DFT results

## ZrTiO$_{4}$ (zirconium titanate) (Cmmm, orthorhombic), applied [100]–[010] shear of +4.5%
AM05+U results
strain energy: 3.133 meV atom⁻¹
shear stress: 1.922 GPa

## ε-Ag$_{3}$Sn (Pmmn, orthorhombic), (010)-plane biaxial strain: +3%
DFT (PBEsol) results
maximum first-shell bond length around tin: 3.043 angstrom
lattice strain Δd/d$_{0}$ of the (010) planes: -2.509 %

## CsCl-type VRu
DFT (PBEsol) results
elastic constant C$_{44}$: 108.2 GPa
Poisson's ratio (Voigt–Reuss–Hill average): 0.360
polycrystalline longitudinal sound velocity: 6.371 km/s
transverse sound velocity v$_{t}$ of the polycrystalline aggregate: 2.979 km/s
Debye temperature derived from elastic moduli: 423.5 K

## Ba2ZrTiO6 (P4/mmm), -1.5% uniaxial strain along [110]
DFT (PBEsol) results
theoretical E$_{g}$ (direct): 1.968 eV

## hcp hafnium (P6$_{3}$/mmc, hexagonal), uniaxially strained by +1% along [11$\bar{2}$0]
DFT (r2SCAN) results
DOS within ~0.2 eV of E$_{F}$: 0.659 states/eV per atom
mean magnitude of the group velocity on the Fermi surface: 4.667 10⁵ m/s
strain energy: 0.971 meV atom⁻¹
uniaxial normal stress (compression negative): 1.443 GPa

## thortveitite (scandium disilicate), (001)-plane biaxial strain: +1%
DFT (PBEsol) results
lattice parameter along the a axis: 6.551 angstrom
cell parameter along the b axis: 8.587 angstrom
c: 4.661 angstrom
mass per unit volume: 3.355 g/cm³
average distance from each atom to its closest neighbor: 1.719 angstrom
minimum first-shell distance around Si: 1.623 angstrom
lab value: Sc2Si2O7 (C2/m): a = 6.503, b = 8.498, c = 4.682 Å (structure refinement, on the paper's own axes); unstrained Sc2Si2O7 (C2/m): density = 3.39 g/cm³

## CoNiSi$_{4}$ (P4/mmm, tetragonal), (001)-plane biaxial strain: -3.6%
DFT (PBE) results
DOS within ~0.2 eV of E$_{F}$: 0.172 states/eV per atom
strain energy: 23.86 meV atom⁻¹
mean biaxial stress (tension positive): -8.235 GPa

## TeSMo$_{2}$O$_{12}$ (I4mm, tetragonal)
HSE06@PBE results
theoretical E$_{g}$ (direct): 2.817 eV

## AcBr$_{3}$ (actinium bromide) (P6$_{3}$/m, hexagonal)
r2SCAN+D4 results
theoretical E$_{g}$ (direct): 4.603 eV

## TaWRu$_{2}$ (Pmmm, orthorhombic), at p = 15 GPa
DFT (LDA) results
volume: 14 Å³/atom

## TaVO$_{5}$ (P2$_{1}$/m, monoclinic), (100)-plane biaxial strain: -2%
DFT (PBE) results
lattice parameter along the a axis: 4.059 angstrom
cell parameter along the b axis: 3.671 angstrom
c: 12.24 angstrom
mass per unit volume: 5.678 g/cm³
average distance from each atom to its closest neighbor: 1.780 angstrom
minimum first-shell distance around V: 1.599 angstrom

## γ-copper(I) bromide (F$\bar{4}$3m, cubic), (111)-plane biaxial strain: -1%
GW (G₀W₀@PBE) results
theoretical E$_{g}$ (direct): 1.252 eV
lab value: unstrained CuBr (γ, F-43m): band gap = 2.91 eV (298 K, direct)

## MgZnGeO4 (Imma)
rigid-ion Morse (force field) results
K$_{0}$: 170 GPa

## HfTe$_{2}$ (hafnium ditelluride) (P6$_{3}$/mmc, hexagonal)
rev-vdW-DF2 results
K$_{0}$: 31 GPa

## NdCo4Si2 (P42/mnm)
DFT (PBE) results
formation energy from the elements: -0.5 eV/atom

## Rh (Fm-3m)
GFN1-xTB (tight binding) results
volume: 14 Å³/atom
lab value: volume = 13.75 Å³/atom (diffraction)

## WMoN$_{2}$ (P$\bar{3}$m1, trigonal)
DFT (LDA) results
remark: doubtful: the cells may differ in a second way, such as a distortion that only some of them made, so their differences needn't come from the stated change
mass per unit volume: 13.10 g/cm³
average distance from each atom to its closest neighbor: 2.157 angstrom

## NbO$_{2}$ (niobium dioxide) (C2/m, monoclinic), uniaxially strained by -3% along [001]
DFT (PBE) results
remark: doubtful: the average over energy may be far from the value at the Fermi level itself, and can even change the other way
DOS within ~0.4 eV of E$_{F}$: 0.317 states/eV per atom

## InB$_{3}$N$_{4}$ (Imm2, orthorhombic)
DFT (LDA) results
remark: doubtful: it includes the strain energy of another functional's geometry
formation energy from the elements: -0.8 eV/atom

## GdCu$_{4}$Al$_{8}$ (I4/mmm, tetragonal)
PBE+U results
formation energy from the elements: -0.3 eV/atom

## Pb4SSeTe2 (Pm)
rev-vdW-DF2 results
volume: 32 Å³/atom

## CaPbSn2O6 (Amm2)
WC results
remark: doubtful: it includes the strain energy of another functional's geometry
formation energy from the elements: -1.8 eV/atom

## In$_{3}$Cu$_{5}$O$_{4}$ (Cm, monoclinic)
revPBE results
remark: doubtful: the average over energy may be far from the value at the Fermi level itself, and can even change the other way
DOS within ~0.4 eV of E$_{F}$: 0.197 states/eV per atom

## SrNiGe (Pnma, orthorhombic)
DFT (PBE) results
magnetization M: 0.0 μB per atom